Computed values

Task: estimate the DFT-r2SCAN result for V3Ga2N(110) (space group P4132, No. 213).
Answer: work function 4.39 eV

Task: estimate the DFT-r2SCAN result for the (20-21) surface of Sr3Ca2As3 (space group P63/mcm).
Answer: work function 2.48 eV

Task: estimate the DFT-r2SCAN result for Mg5Pd6Bi(001) (space group P4/mmm, No. 123).
Answer: work function 4.34 eV

Task: estimate the DFT-PBEsol result for CaMgCu2Al2(221) (space group Cmmm, No. 65).
Answer: work function 3.74 eV

Q: What does DFT-r2SCAN give for Pt2In3(01-11) (space group P-3m1, No. 164)?
A: The work function is 4.21 eV.

Q: What does DFT-r2SCAN give for IrCu2Zn(212) (space group P4/mmm, No. 123)?
A: The work function is 4.67 eV.

Q: What does DFT-r2SCAN give for the (001) surface of HfMoSi (space group Pnma)?
A: The work function is 4.30 eV.

Q: What does r²SCAN+rVV10 give for Ca2N(01-18) (space group R-3m, No. 166)?
A: The work function is 2.63 eV.
As measured, Ca2N (R-3m) has a work function of 2.6 eV (photoemission).

Q: What does DFT-r2SCAN give for FeCo(331) (space group Fd-3m, No. 227)?
A: The work function is 4.45 eV.

Task: estimate the DFT-r2SCAN result for the (0001) surface of Zr4TlC2 (space group P63/mmc).
Answer: work function 4.52 eV

Q: What does DFT-r2SCAN give for the (311) surface of Mg2PtGa (space group Fm-3m)?
A: The work function is 4.05 eV.

Task: estimate the DFT-r2SCAN result for Ru5ZnAl7(101) (space group P-1, No. 2).
Answer: work function 4.29 eV